At the PET-OMat-S (machine-learned potential) level, ScTiMn2 (#123) shows a Hill shear modulus of 48.68 GPa, an E_VRH of 126.2 GPa, a C11 of 164.2 GPa, a C12 of 60.82 GPa, a C13 of 77.87 GPa and a C33 of 167.9 GPa.
According to GGA-PBEsol, Sn2Ge5Se7 (#166) ((0001) plane strained biaxially by -1.5%) has a volume per atom of 22.4 A^3/atom.
At the LDA level, AgHg2InSe4 (P1) (remark: doubtful: it includes the strain energy of another functional's geometry) shows an E_f of -0.26 eV/atom.
According to GGA-PBEsol, 6H-ZnS (under biaxial strain of +2% in the (10-10) plane, other dimensions fixed) has an E_strained − E_unstrained of 7.473 meV/atom and a direction-averaged in-plane stress σip (positive for tension) of 3.395 GPa.
According to HSE12s+SOC, C4H4GaI3N2 (#2) ((001) plane strained biaxially by -1.6%) has a calculated band-gap energy of 3.16 eV.
At the PET-OMat-S (machine-learned potential) level, HfZrNbN2 (#160) shows a C44 of 104.2 GPa, a νH of 0.285, a polycrystalline longitudinal elastic wave velocity vl of 6.066 km s⁻¹, a transverse acoustic velocity vT in polycrystalline form of 3.324 km s⁻¹ and a θD from the mean sound velocity of 461.1 K.
At the r²SCAN level, CoCu3Sn4 (P-3m1) shows a N(E) within ~0.2 eV of EF of 0.391 states/eV per atom, a Hill shear modulus of 41.42 GPa, an E_VRH of 109.2 GPa, a C11 of 140.6 GPa, a C12 of 90.21 GPa and a C13 of 70.75 GPa.
According to r²SCAN, Ni4Au2CuAgPb8 (#12) (P = 2 GPa) has a volume per atom of 20.7 A^3/atom.
At the rMS-RPBEl level, TaCr2 (#227) shows a volume per atom of 13.5 A^3/atom. Experiment gives TaCr2 (P63/mmc) a volume of 14.11 Å³/atom (diffraction).
At the PET-OMAD-S (machine-learned potential) level, HfPd4Al3 (#166) (remark: without LO-TO splitting) shows a top zone-centre optical mode of 318 cm-1.
At the GGA-PBE level, Sc5MnBi3 (#193) shows an E_f of -0.40 eV/atom.
At the MACE-MPA-0 (machine-learned potential) level, Mn5Ga2Al (I4/mmm) (remark: not the ground state) shows a lowest zone-center optical phonon frequency (negative if imaginary) of 115.7 cm-1.
According to HSE06, PtAgIr6 (#123) has a N(E) within ~0.2 eV of EF of 1.026 states/eV per atom.
At the rSCAN level, Ta3NbMo2 (I4/mmm) (I4/mmm order with 56% unlike pairs) (remark: doubtful: it includes the strain energy of another functional's geometry) shows a ΔE vs. P4/mmm order of 10.60 meV/atom.
According to r²SCAN, Ti5In4 (#139) has an a of 10.20 Å, a cell length c of 3.286 Å, a D_calc of 6.781 g/cm^3, an average distance from each atom to its closest neighbor of 2.868 Å, a shortest In nearest-neighbour distance of 2.910 Å and a longest In bond length in the first coordination shell of 3.404 Å.
According to r2SCAN+D3(BJ), NbW3Se6Te2 (P-6m2) (+0.8% uniaxial strain along [1-100]) has an avg. transverse strain εT of -0.264 %.
According to HSE06, Cs2CdPH (#11) has an onset of the high-absorption region (α ≥ 10/μm) of 2.527 eV, a reflectance (589 nm) of 20.07 %, a 589 nm refractive index of 2.623, an imaginary part of the refractive index at 589 nm of 0.000, a 193 nm refractive index of 1.708 and an imaginary part of the refractive index at 193 nm of 1.054.
According to optB88-vdW, C28H24N2O4S4 (#2) (P = 0.5 GPa) has a calculated smallest valence-to-conduction band gap at the same k-point of 1.264 eV.
At the GGA-PBEsol level, ordered Ca2Zn0.5Cd0.5 (#129) shows a N(E) within ~0.4 eV of EF of 0.807 states/eV per atom.
According to MACE-MPA-0 (machine-learned potential), KLaTi2O6 (#38) has an E_f of -3.20 eV/atom.
According to GW (G0W0@r2SCAN), Se2I (#12) has a calculated smallest valence-to-conduction band gap at the same k-point of 1.486 eV.
At the GGA-PBEsol level, body-centered tetragonal NbO2 (#88) (sheared by +2.4% between the [001] and [110] axes) shows an E_strained − E_unstrained of 1.780 meV/atom and a shear stress σs of 2.027 GPa.
At the SevenNet-0 (machine-learned potential) level, NiRu7 (#225) shows a lowest zone-center optical phonon frequency (negative if imaginary) of -101.9 cm-1.
According to HSE06, BaSrCa2Se8 (P422) (on the lattice of BaSrCa2Te8) has an average distance from each atom to its closest neighbor of 2.778 Å and a mean first-shell distance at the Se site of 2.430 Å.